Simulation summary

* orthorhombic Mn2FeB4 (Immm): phonons alone in PBEsol, with the spins held in order, at 300 K phonon-limited electrical resistivity at 300 K 69.39 micro-ohm cm, phonon-limited electron mean free path at 300 K 1.7 nm
* C15 YFe2 (Fd-3m): phonons alone in PBEsol, with the spins held in order, at 300 K phonon-limited electrical resistivity at 300 K 26.31 micro-ohm cm, phonon-limited electron mean free path at 300 K 4.6 nm
* L12 Mn3Pt (Pm-3m): phonons alone in PBEsol, with the spins held in order, at 300 K phonon-limited electrical resistivity at 300 K 16.03 micro-ohm cm, phonon-limited electron mean free path at 300 K 8.5 nm [lab value: resistivity 65 μΩ cm (cubic L1_2, single crystal, 300 K, electrical transport)]
* D019 Fe3Sn (P63/mmc): phonons alone in PBEsol, with the spins held in order, at 300 K phonon-limited electrical resistivity at 300 K 21.09 micro-ohm cm, phonon-limited electron mean free path at 300 K 7.6 nm
* cubic Fe3Rh (Fm-3m): phonons alone in PBEsol, with the spins held in order, at 300 K phonon-limited electrical resistivity at 300 K 7.35 micro-ohm cm, phonon-limited electron mean free path at 300 K 19.9 nm
* inverse Heusler Fe2CoAl: phonons alone in PBEsol, with the spins held in order, at 300 K phonon-limited electrical resistivity at 300 K 12.35 micro-ohm cm, phonon-limited electron mean free path at 300 K 14.8 nm